Computed values

* ordered Mg0.25Cd0.75Te (I-42m, no. 121): HISS+SOC calculated E_gap 1.97 eV
* AgSn4 (Ccce): r2SCAN+SOC calculated E_gap 0.00 eV
* GdSiO (C2/m, no. 12), ε = +2% along [11-20], all other strain components zero: hybrid DFT (HSE06) calculated E_gap 0.95 eV
* ZnAlGaSe2STe (P1, no. 1): DFT-PBEsol calculated E_gap 1.68 eV
* tantalum pentoxide (Ta2O5) (Cmmm, no. 65), +3% [001]/[100] shear strain: hybrid DFT (HSE06) calculated E_gap 3.67 eV; vs expt.: unstrained Ta2O5 (Amm2): band gap = 4.0 eV (powder, diffuse reflectance)
* tin monoxide (SnO) (Pmn21, no. 31), -2% (001) biaxial strain: DFT (r2SCAN) calculated E_gap 1.59 eV; vs expt.: unstrained SnO (P4/nmm): band gap = 0.7 eV
* perovskite potassium tantalate, initial space group P4mm: RS-DDH calculated E_gap 3.90 eV; vs expt.: band gap = 3.5 eV (perovskite)
* Ti5MoAu2 (P-4m2, no. 115): hybrid DFT (HSE06) calculated E_gap 0.00 eV
* MgBi2Te4 (R-3m, no. 166): DD-RSH-CAM calculated E_gap 1.12 eV
* ScZrP (P4/nmm, no. 129): HSEsol+SOC calculated E_gap 0.00 eV
* K5PS (P4/mmm, no. 123): hybrid DFT (HSE06) calculated E_gap 1.26 eV
* GaIn4N5 (I4/m): DFT-PBEsol calculated E_gap 0.22 eV; vs expt.: Ga0.2In0.8N (alloy, P63mc): band gap = 0.98 eV (film, 10 K, photoluminescence)
* TaRu2Sb (P4/mmm, no. 123): DFT-PBEsol calculated E_gap 0.00 eV
* cadmium oxide (CdO) (Fm-3m, no. 225), +1.6% (001) biaxial strain: DFT (r2SCAN) calculated E_gap 0.00 eV; vs expt.: unstrained CdO (rocksalt, Fm-3m): band gap = 0.84 eV (300 K, indirect)
* K4InI3Br2 (C2/m, no. 12), +2% uniaxial deformation along [010]: hybrid DFT (HSE06) calculated E_gap 3.44 eV
* ordered Na0.5Li1.5BF5 (C2/m, no. 12): HISS calculated E_gap 10.86 eV
* α-PbO2-type germanium dioxide (Pbcn, no. 60), -1.5% (001) biaxial strain: LAK calculated E_gap 3.22 eV; vs expt.: unstrained GeO2 (rutile, P42/mnm): band gap = 4.6 eV
* YScAu2Ga2 (P-3m1, no. 164): hybrid DFT (HSE06) calculated E_gap 0.00 eV
* Bi2GeO5 (Cmc21, no. 36), -0.75% (100) biaxial strain: DFT-PBEsol calculated E_gap 2.39 eV; vs expt.: Bi2GeO5 (orthorhombic, Cmc21): optical gap = 3.35 eV (powder, nanostructure, from absorption edge near 370 nm, nanosheet microflowers, UV-vis diffuse reflectance)
* RbNa2SbO4 (I-42m, no. 121), +2% (001) biaxial strain: hybrid DFT (HSE06) calculated E_gap 4.39 eV
* Cs2Li3I5 (C2/m), at 6 GPa: hybrid DFT (HSE06) calculated E_gap 4.62 eV
* K2S2O5 (P21/m, no. 11), -0.75% (001) biaxial strain: DFT (r2SCAN) calculated E_gap 3.80 eV
* NaAg2ScCl6 (R3): evGW0@r2SCAN calculated E_gap 5.50 eV
* B20 RuGe (P213), +0.5% uniaxial strain along [110]: B3PW91 (remark: doubtful) calculated E_gap 1.03 eV; vs expt.: unstrained RuGe (B20 cubic, P213): band gap = 0.15 eV (ceramic, electrical resistivity)
* HfTa2Mo (P4/mmm, no. 123), using the TiTa2Mo cell parameters: LDA (VWN)+SOC calculated E_gap 0.00 eV
* chalcopyrite BeSiP2: GLLB-SC calculated E_gap 2.03 eV
* LiMn2GaO4 (I-42m): hybrid DFT (HSE06) (remark: not the ground state) calculated E_gap 1.71 eV
* Mg4YSc3Ir2 (Amm2, no. 38): DFT (r2SCAN) calculated E_gap 0.00 eV
* ordered BeS0.5Se0.5 (P-4m2, no. 115), -0.8% uniaxial deformation along [110]: r2SCAN0 calculated E_gap 4.33 eV
* ordered Sn0.2Si0.8 (R-3m, no. 166), using the GeSi4 cell parameters: SCAN calculated E_gap 0.00 eV
* ordered AlSi0.25Ge0.75P (Cm, no. 8), +2% (001) biaxial strain: DD-r2SCANH calculated E_gap 1.11 eV
* ordered Mg0.5Zn0.5S0.5Se0.5 (Cc, no. 9): DD-PBE0 calculated E_gap 3.74 eV